First-principles data

formula & space group & system & functional & remark & result & lab value \\
\hline
HfZr5N6 & C2/m & (010) surface, 4.8 Å film & r2SCAN meta-GGA & - & density of states within about 0.2 eV of the Fermi level 0.638 states/eV per atom & - \\
D019 Mg0.75Cd0.25 & - & - & WC & - & density of states within about 0.2 eV of the Fermi level 0.313 states/eV per atom & - \\
(010) Al2Cu surface & Cmcm & d_slab = 17.5 Å & r²SCAN+D3(BJ)-ATM & - & density of states within about 0.2 eV of the Fermi level 0.333 states/eV per atom & - \\
(100) Ti2Mo2CN surface & Imm2 & d_slab = 6.3 Å & DFT (PBEsol) & - & density of states within about 0.2 eV of the Fermi level 0.927 states/eV per atom & - \\
(10-10) ordered Sn0.5Ge0.5 surface & P63/mmc & d_slab = 17.8 Å & PW91 & doubtful & density of states within about 0.2 eV of the Fermi level 0.451 states/eV per atom & - \\
NbMoAs2 & P-6m2 & - & DFT (PBEsol) & - & density of states within about 0.2 eV of the Fermi level 0.705 states/eV per atom & - \\
(0001) MgNi4S6 surface & R-3 & d_slab = 16.0 Å & DFT-LDA & - & density of states within about 0.2 eV of the Fermi level 0.678 states/eV per atom & - \\
V2AlC MAX phase & P63/mmc & (10-10) surface, 5.0 Å film & DFT-LDA & doubtful & density of states within about 0.2 eV of the Fermi level 0.700 states/eV per atom & - \\
(110) TiCu surface & P4/mmm & d_slab = 5.6 Å & DFT (PBEsol) & - & density of states within about 0.2 eV of the Fermi level 1.398 states/eV per atom & - \\
MnAlGe & - & (001) film, about 12 Å thick, with In for the outermost Al & DFT (PBE) & - & density of states within about 0.2 eV of the Fermi level 0.480 states/eV per atom; spin polarisation near the Fermi level -17.88 %; largest spin moment on one atom 1.854 μB & - \\
(100) YRu2Si2 surface & I4/mmm & d_slab = 4.1 Å & DFT (PBEsol) & - & density of states within about 0.2 eV of the Fermi level 0.983 states/eV per atom & - \\
Co & - & (111) film, about 8 Å thick & DFT (PBE) & - & density of states within about 0.2 eV of the Fermi level 0.818 states/eV per atom; spin polarisation near the Fermi level -63.64 %; largest spin moment on one atom 1.742 μB & - \\
(001) rock-salt ZrC surface & Fm-3m & d_slab = 9.4 Å & r2SCAN meta-GGA & - & density of states within about 0.2 eV of the Fermi level 0.134 states/eV per atom & - \\
EuO & - & (110)-oriented film, thickness ~9 Å, Y replacing the outermost Eu atoms & DFT (PBEsol) & doubtful & density of states within about 0.2 eV of the Fermi level 0.804 states/eV per atom; spin polarisation near the Fermi level 68.03 % & - \\
L12 Ni3Fe & - & - & DFT (PBEsol) & - & density of states within about 0.2 eV of the Fermi level 0.710 states/eV per atom; mean Fermi velocity 3.388 10⁵ m/s; spin polarisation near the Fermi level -58.72 %; largest spin moment on one atom 2.863 μB & ordered moment 2.99 μB (Cu3Au type, for Fe, ordered state) \\
Ta2WSi6 & C222 & - & AM05 & - & density of states within about 0.2 eV of the Fermi level 0.289 states/eV per atom & - \\
HfTaC2 & P4/mmm & (110) surface, 6.8 Å film & DFT (PBE) & - & density of states within about 0.2 eV of the Fermi level 0.266 states/eV per atom & - \\
BaMn2Sb2 & I4/mmm & - & r2SCAN meta-GGA & not the ground state & density of states within about 0.2 eV of the Fermi level 0.677 states/eV per atom; spin polarisation near the Fermi level -36.02 %; largest spin moment on one atom 3.864 μB & ordered moment 3.83 μB (tetragonal ThCr2Si2-type, single crystal, for Mn, 6 K, single-crystal neutron diffraction) \\
AuAg3 & R-3m & - & DFT-LDA & - & density of states within about 0.2 eV of the Fermi level 0.261 states/eV per atom; mean Fermi velocity 13.71 10⁵ m/s & - \\
alpha-TiCl3 & R-3 & atomically thin sheet, 1L nanosheet & rev-vdW-DF2 & - & density of states within about 0.2 eV of the Fermi level 0.699 states/eV per atom; spin polarisation near the Fermi level 99.93 %; largest spin moment on one atom 0.834 μB & - \\
(001) MoAl12 surface & Im-3 & d_slab = 3.8 Å & DFT (PBE) & - & density of states within about 0.2 eV of the Fermi level 0.686 states/eV per atom & - \\
(0001) Ag surface & R-3m & d_slab = 14.2 Å & PW91 & - & density of states within about 0.2 eV of the Fermi level 0.288 states/eV per atom & - \\
ZrSeTe & P-3m1 & - & DFT-LDA & - & density of states within about 0.2 eV of the Fermi level 0.242 states/eV per atom & - \\
(010) ordered Hf0.5Ti0.5Si2 surface & Amm2 & d_slab = 7.2 Å & r2SCAN meta-GGA & - & density of states within about 0.2 eV of the Fermi level 0.609 states/eV per atom & - \\
(11-20) theta-TaN surface & - & d_slab = 5.9 Å & r2SCAN meta-GGA & - & density of states within about 0.2 eV of the Fermi level 0.544 states/eV per atom & - \\
(001) MnP-type NiSi surface & - & d_slab = 8.4 Å & AM05 & - & density of states within about 0.2 eV of the Fermi level 0.471 states/eV per atom & - \\
Fe3Ge & - & (111)-oriented film, thickness ~8 Å, Ni replacing the outermost Fe atoms & DFT (PBE) & - & density of states within about 0.2 eV of the Fermi level 1.071 states/eV per atom; spin polarisation near the Fermi level -68.58 %; largest spin moment on one atom 2.163 μB & - \\
L10 AuCu & P4/mmm & - & RPBE & - & density of states within about 0.2 eV of the Fermi level 0.265 states/eV per atom; mean Fermi velocity 13.24 10⁵ m/s & - \\
(11-20) ordered NiAs0.5Sb0.5 surface & P-6m2 & d_slab = 5.6 Å & DFT (PBEsol) & - & density of states within about 0.2 eV of the Fermi level 0.690 states/eV per atom & - \\
(010) ordered AlAs0.5Sb0.5 surface & Cm & d_slab = 5.3 Å & DFT (PBEsol) & - & density of states within about 0.2 eV of the Fermi level 0.259 states/eV per atom & - \\
IrSn4 & Ccce & - & rev-vdW-DF2 & doubtful & density of states within about 0.2 eV of the Fermi level 0.444 states/eV per atom & - \\
(001) FeB-type TiSi surface & - & d_slab = 12.4 Å & optB88-vdW & - & density of states within about 0.2 eV of the Fermi level 0.797 states/eV per atom & - \\